Calculated properties

MACE-MPA-0+D3(BJ) (machine-learned potential) run on O3-NaCrO2 (remark: not the ground state; without LO-TO splitting) finished: top zone-centre optical mode = 513 cm⁻¹
DFT-PBE run on MgSiN2 in P3m1 (remark: without LO-TO splitting) finished: top zone-centre optical mode = 1024 cm⁻¹; vs experiment: MgSiN2 (wurtzite-derived orthorhombic, Pna21): highest zone-centre phonon = 1026 cm⁻¹ (powder, Raman)
PET-MAD-S 1.6 (machine-learned potential) run on HfTiRu2O8 in P2/m (remark: without LO-TO splitting) finished: top zone-centre optical mode = 770 cm⁻¹
MACE-MPA-0 (machine-learned potential) run on ordered Hf0.5Ti0.5O2 in P-4m2 (remark: without LO-TO splitting) finished: top zone-centre optical mode = 671 cm⁻¹
SevenNet-0 (machine-learned potential) run on Ge3Si3N8 in C2 (remark: without LO-TO splitting) finished: top zone-centre optical mode = 895 cm⁻¹
PET-OMat-S (machine-learned potential) run on ScBiFe2O6 in R3 (remark: without LO-TO splitting) finished: top zone-centre optical mode = 608 cm⁻¹
PET-OMat-S+D3(BJ) (machine-learned potential) run on CsRbMgSe2 in P-4m2 (remark: without LO-TO splitting) finished: top zone-centre optical mode = 253 cm⁻¹
PET-OMAD-S+D3(BJ) (machine-learned potential) run on In4Al2B2Sb3As5 in C2 (remark: without LO-TO splitting) finished: top zone-centre optical mode = 567 cm⁻¹